tetragonal Mn2Si2Th [I4/mmm], 120° spin spiral / r2SCAN (remark: doubtful) / atomic volume: 16.7 Å^3/atom; vs experimental value: Mn2Si2Th (I4/mmm): volume 16.97 Å³/atom (diffraction)
tetragonal Au3CuIn4La2 [P-4m2] / PBEsol / atomic volume: 22.9 Å^3/atom
trigonal ordered Ga0.5Al2.5BN4 [P3m1] / PBEsol / atomic volume: 9.5 Å^3/atom
Nb3Ru5Ni4 [Pmmm] / HSE06 / atomic volume: 13.2 Å^3/atom
Co5Ni3Mn2 [Amm2] / PBEsol / atomic volume: 10.2 Å^3/atom
trigonal F2O6P2Ti [P-3], under an applied pressure of 0.5 GPa / rev-vdW-DF2 / atomic volume: 12.8 Å^3/atom
Co5NiAl6 [Cmmm] / PBEsol / atomic volume: 11.3 Å^3/atom
Zr2Ti2S7Se [Cm], at 4 GPa / MACE-MPA-0 (machine-learned potential) / atomic volume: 20.7 Å^3/atom
rhombohedral BiSe3Sn [R-3], -0.8% biaxial strain parallel to (0001) / vdW-DF2 / atomic volume: 33.2 Å^3/atom
hexagonal N2WZn [P63mc], under an applied pressure of 20 GPa / mBEEF / atomic volume: 9.9 Å^3/atom
tetragonal LiPt8 [I4/mmm] / HISS / atomic volume: 14.5 Å^3/atom
rhombohedral Hf2S6Ti [R-3], under an applied pressure of 2 GPa / rev-vdW-DF2 / atomic volume: 19.9 Å^3/atom